DFT results

With r2SCAN+D4, we obtain for cubic Cu12Sb4S13 in I-43m a formation energy of -0.31 eV per atom. In experiments on it, the formation enthalpy is -929.8 kJ/mol (powder, 298 K, EMF with a Cu+ solid electrolyte). With vdW-DF3-opt2, we obtain for red bronze KMo3O9 a spin moment of Mo of 0.00 μB. Calculations on aluminate sodalite Ca4Al6WO16 in I-43m with RPBE yield an isotropic shear modulus of 34.8 GPa, an isotropic Young's modulus of 90.6 GPa, an isotropic Poisson's ratio of 0.303, an elastic constant C11 of 103 GPa, an elastic constant C12 of 63.5 GPa and an elastic constant C13 of 63.5 GPa. With SCAN, we obtain for cubic potassium cadmium cyanide in Fd-3m an isotropic shear modulus of 3.26 GPa, an isotropic Young's modulus of 9.22 GPa, an isotropic Poisson's ratio of 0.412, an elastic constant C11 of 23.5 GPa, an elastic constant C12 of 14.6 GPa and an elastic constant C13 of 14.6 GPa. With RPBE, we obtain for alpha-TeO2 in P41212 (remark: of the electrons alone, at long wavelengths) a refractive index of 2.20 and a birefringence of 0.127. In the lab, it shows a refractive index of 2.35 and a size of the birefringence of 0.16 (paratellurite, single crystal, at 589 nm). Calculations on diamond cubic Si in Fd-3m with rev-vdW-DF2 yield a lattice constant a of 5.457 Å. Experimentally, it has a = 5.43 Å (face-centred cubic). With DFT-PBEsol, we obtain for orthorhombic NaIn(TeO3)2 in Pbca a formation energy of -1.38 eV per atom. Calculations on monoclinic KZn4(BO3)3 in P2/c (at the r²SCAN equilibrium geometry) with evGW0 yield a calculated band gap of 6.36 eV.